Simulation summary

- Y2Si2O7 (P21/m), +2% biaxial strain parallel to (001): r2SCANh calculated direct band gap 6.800 eV
- RhGa2 (Fm-3m): LDA calculated band gap Eg 0.00 eV
- MnCo4Ni4 (I4/mmm): MACE-MPA-0 (machine-learned potential) (remark: without LO-TO splitting) highest Γ-point phonon frequency 235 cm^-1
- Cd2InSbO6 (R3): optPBE-vdW volume per atom 13.1 Å³/atom
- Ag2ZnSnS2Te2 (Aem2): PBEsol volume per atom 26.4 Å³/atom
- AgNi2IO6 (R3), +1% biaxial strain parallel to (0001): r2SCAN (remark: not the ground state) volume per atom 11.6 Å³/atom
- YRh2GaGe (P4/nmm): PBEsol E_form -0.88 eV per atom
- FeSeO (P21/c), under an applied pressure of 15 GPa: r2SCAN volume per atom 11.1 Å³/atom
- Mo3Ga2 (P4/mbm): SOGGA11 density of states within about 0.2 eV of the Fermi energy 0.765 states/eV per atom
- IrAg7 (Fm-3m), under an applied pressure of 6 GPa: r2SCAN+rVV10 density of states within about 0.2 eV of the Fermi energy 0.366 states/eV per atom
- Cu5AgNi2 (I4/mmm): PBEsol (remark: without LO-TO splitting) highest Γ-point phonon frequency 270 cm^-1
- Co2Pd2Mn (I4mm): PET-OMat-S (machine-learned potential) shear modulus (VRH average) 60.21 GPa, aggregate Young's modulus Y (VRH) 160.2 GPa, second-order elastic constant C11 242.8 GPa, second-order elastic constant C12 73.31 GPa, second-order elastic constant C13 147.2 GPa, second-order elastic constant C33 207.1 GPa
- MnPt2Al (Cmmm), +2% biaxial strain parallel to (010): rVV10 (remark: not the ground state) magnetization M 1.07 Bohr magnetons per atom
- NbNi2Al3 (P4/mmm): PBEsol (remark: without LO-TO splitting) highest Γ-point phonon frequency 362 cm^-1
- Ag2FeCuSb2O8 (P-4): PET-OMat-S (machine-learned potential) (remark: doubtful: it relaxed to a cell whose proportions differ from the given one's by over 8%) volume per atom 16.3 Å³/atom
- RbTlAg2Te2 (P-3m1): HSE06 calculated direct band gap 1.173 eV
- Ta5Au7 (C2/m): MS2 density of states within about 0.4 eV of the Fermi energy 0.697 states/eV per atom
- BaMoPO6 (P-31c): PBEsol volume per atom 13.5 Å³/atom
- YNbSe4 (C2/c), +2.25% biaxial strain parallel to (100): MACE-MPA-0 (machine-learned potential) strain energy 5.227 meV atom⁻¹, average in-plane normal stress (+ tensile, − compressive) 1.480 GPa
- antiperovskite Ca3SnO (Pm-3m): r2SCAN+D3(BJ) volume per atom 22.1 Å³/atom [measured: volume = 22.59 Å³/atom (diffraction)]
- In4Al2N5P (P3m1): r2SCAN+rVV10 volumetric mass density 5.658 g/cc, average nearest-neighbor distance 2.064 Å, unit-cell parameter a 3.467 Å, lattice parameter c 17.32 Å, d_avg (P site to first-shell neighbours) 2.422 Å
- AgAlSnTe4 (I-4): r2SCAN electron effective mass 0.40 m_0
- ordered Ga0.25Al0.75P0.5Sb0.5 (Amm2), uniaxial strain ε = -2% along [001]: r2SCAN volume per atom 24.4 Å³/atom
- Nb2MoRu (P4/mmm), on the lattice of Nb2MoCo: SCAN+rVV10 density of states within about 0.2 eV of the Fermi energy 0.413 states/eV per atom
- ZrAgSn (I4/mmm), at the lattice parameters of ZrAgGe: OFR2 density of states within about 0.2 eV of the Fermi energy 0.283 states/eV per atom
- HgI (P63mc), at 0.5 GPa: rev-vdW-DF2 enthalpy with the I4/mmm phase taken as zero 272.0 meV atom⁻¹
- CsVI6 (F-43m): WC (remark: doubtful: it includes the strain energy of another functional's geometry) E_form -0.77 eV per atom
- SnPtS4 (P3m1), -3% biaxial strain parallel to (0001): r2SCAN+rVV10 electron effective mass 0.52 m_0
- UPt2In (Fm-3m): PBEsol (remark: not the ground state) lowest Γ-point phonon frequency excluding acoustic modes (imaginary reported as negative) 48.99 cm^-1
- Sc6IrCo5 (Cmmm), uniaxial strain ε = +1.5% along [001]: HSE06 density of states within about 0.4 eV of the Fermi energy 0.315 states/eV per atom, spin polarisation near the Fermi level -3.88 %, largest single-site spin moment (m_max) 1.367 μB
- CuCoSnTe4 (Imma): PBEsol θD^el 207.7 K
- ordered TaInOBr0.5Cl3.5 (P1): LDA (remark: doubtful: it includes the strain energy of another functional's geometry) E_form -1.92 eV per atom